compound  symmetry  theory  volume [Å³ per atom]  observed
LiCdAlTe₃ (lithium cadmium aluminum telluride)  C222₁, #20  r2SCAN+rVV10  31.2  -
LiAg₂₃RuSb₇O₃₂  C2, #5  DFT-r2SCAN  13.7  -
Pt₄Ge₈P  Pm3̄m, #221  DFT-r2SCAN  17.9  -
Ti3P-type Ta₃Ge  -  DFT-r2SCAN  17.2  -
GdAg₁₄Cd₆InSn₆Te₁₄Se₁₄  C2, #5  r2SCAN+rVV10  30.0  -
hexagonal perovskite Ba₅Ta₄O₁₅  -  DFT-r2SCAN  14.4  volume 14.29 Å³/atom (298 K, diffraction)
FeCo5Ge2  P4/mmm  DFT-r2SCAN  11.4  -
YGeTe  P3̄m1, #164  r2SCAN+D4  29.0  -